* tetragonal Ru$_{2}$CoNi$_{2}$Al$_{5}$ (space group P4mm): HSEsol density of states within about 0.2 eV of the Fermi level 0.233 states/eV per atom
* inverse perovskite Ba$_{3}$PbO, substitutional Sb impurity at the Pb site (Sb$_{\mathrm{Pb}}$), 1 out of 7: HSE06 calculated gap between filled and empty levels 0.000 eV
* trigonal HfSn$_{4}$S$_{2}$Se$_{8}$ (space group P3m1), substitutional Ti impurity at the Sn site (Ti$_{\mathrm{Sn}}$) (site 2 of 4), 1 out of 12: DD-r2SCANH calculated widest gap near the Fermi level 0.666 eV, calculated gap between filled and empty levels 0.666 eV
* h-YInO$_{3}$, substitutional Fe impurity at the In site (Fe$_{\mathrm{In}}$), 1 out of 6: B1WC calculated widest gap near the Fermi level 2.905 eV, calculated gap between filled and empty levels 2.905 eV, net spin moment of the cell 5 μB, largest spin moment on one atom 4.095 μB [experimental value: undoped YInO3 (P63cm): band gap = 3.8 eV (powder, diffuse reflectance edge)]
* tetragonal BaCa$_{3}$Ag$_{4}$Se$_{2}$Te$_{2}$F$_{4}$ (space group I4mm): HSE06 formation energy -2.09 eV/atom
* Sn2GeSi2 (space group C2/m), In substituting for Ge, 1 in 6: optB86b-vdW (remark: doubtful: it includes the strain energy of another functional's geometry) substitution energy 0.66 eV
* orthorhombic MgCd$_{2}$Te$_{3}$(110) (space group Cmc2$_{1}$), film 4.5 angstroms in thickness: GAM electron affinity 3.25 eV
* monoclinic CaRhZn (space group C2/m), substitutional Ga impurity at the Zn site (Ga$_{\mathrm{Zn}}$), 1 out of 12: PBEsol (remark: doubtful: it relaxed to a cell whose proportions differ from the given one's by over 8%) density of states within about 0.4 eV of the Fermi level 0.560 states/eV per atom
* rhombohedral BaThSb$_{2}$(11-20) (space group R-3m), film 6.9 angstroms in thickness: r2SCAN mean distance to the nearest neighbour 3.183 Å, distance between the film's outermost nuclei 4.937 Å, shortest distance between two atoms 3.052 Å
* hexagonal Ta$_{4}$Mo$_{3}$ (space group P6/mmm): r2SCAN volume 17.4 Å³/atom
* tetragonal LaCr$_{2}$Si$_{2}$C (space group P4/mmm): BEEF-vdW (remark: doubtful: a missing or small moment may come from starting with too little spin, or none) density of states within about 0.4 eV of the Fermi level 0.746 states/eV per atom
* Hg2SSeTe2Zn2 (space group Pmm2): PBEsol energy of mixing from Zn4SSeTe2 and Hg4SSeTe2 in the P-4m2 structure 13.73 meV/atom
* YCo2Ge2 (space group I4/mmm), (100) surface, 7.8 Å film: vdW-DF3-opt1 work function 4.55 eV
* Ti2GaC (space group R-3m), (11-20) surface, 9.1 Å film: PBEsol surface energy 2.65 J/m2
* orthorhombic Cd$_{3}$Zn$_{2}$S$_{3}$Se$_{2}$ (space group Imm2), neutral interstitial Li atom (Li$_{\mathrm{i}}$), relative to the pure elements, supercell of 30 atoms: PET-OMAD-S (machine-learned potential) formation energy -0.69 eV
* NaCl-type AmP: PBEsol+SOC magnetic moment 2.80 μB/atom
* tetragonal Li$_{2}$ZnSiS$_{4}$(100) (space group I-4), film 13.8 angstroms in thickness: HSE06 calculated band gap 4.02 eV [experimental value: bulk Li2ZnSiS4 (orthorhombic): band gap = 3.9 eV]
* Sc2Si3 (space group Fdd2): LDA density of states within about 0.2 eV of the Fermi level 0.382 states/eV per atom
* LaSO (space group Cmce), (110) surface, 5.4 Å film: r2SCAN surface energy 0.96 J/m2
* trigonal Nd$_{2}$CN$_{2}$O$_{2}$(11-20) (space group P-3m1), film 3.8 angstroms in thickness: PBEsol largest spin moment on one atom 2.818 μB
* Pt2Pd3Cu (space group P4/mmm), (110) surface, 7.8 Å film: PBEsol surface energy 2.01 J/m2
* MnZn2N3 (space group Cmc21), (100) surface, 4.7 Å film: r2SCAN+rVV10 (remark: not the ground state) electron affinity 4.10 eV
* Pd3Cd (space group P63/mmc): HSE06 elastic constant C33 237.8 GPa, elastic constant C44 35.34 GPa, Poisson's ratio (Hill average) 0.396, longitudinal speed of sound in a polycrystal 4.020 km/s, transverse speed of sound in a polycrystal 1.669 km/s, elastic Debye temperature 222.9 K
* orthorhombic Ti$_{5}$Re$_{3}$ (space group Pmm2): HSE06 calculated band gap 0.00 eV
* Rh6Sn6SbS5 (space group P-1), middle pair: LDA (remark: doubtful: it includes the strain energy of another functional's geometry) interaction energy of the pair (negative for attraction) 0.126 eV
* cubic TiNbMnRu(110) (space group F-43m), film 8.6 angstroms in thickness: r2SCAN calculated band gap 0.00 eV
* Bi2ScAlO6 (space group R3): PBEsol (remark: doubtful) hole mass (harmonic mean over directions) 1.934 m_e
* ZrTiPd (space group P4/mmm), neutral Zr vacancy, 54-atom cell: LDA density of states within about 0.4 eV of the Fermi level 0.903 states/eV per atom
* Ru(10-11), film 10.2 angstroms in thickness: HSE06 calculated band gap 0.00 eV [experimental value: bulk Ru (hexagonal, P63/mmc): band gap = 0 eV (a metal, no gap)]
* cubic V (space group Pm-3n), neutral interstitial O atom (O$_{\mathrm{i}}$), 32-atom simulation cell: r2SCAN density of states within about 0.4 eV of the Fermi level 1.089 states/eV per atom
* monoclinic GaAl$_{5}$P$_{3}$Sb$_{3}$ (space group Pm), substitutional In impurity at the Al site (In$_{\mathrm{Al}}$) (site 4 of 5), 1 out of 20: LDA calculated widest gap near the Fermi level 0.466 eV, calculated gap between filled and empty levels 0.466 eV
* hexagonal CoNi$_{3}$(11-20) (space group P-6m2), film 3.7 angstroms in thickness: r2SCAN (remark: doubtful: it includes the strain energy of another functional's geometry) surface energy 2.48 J/m2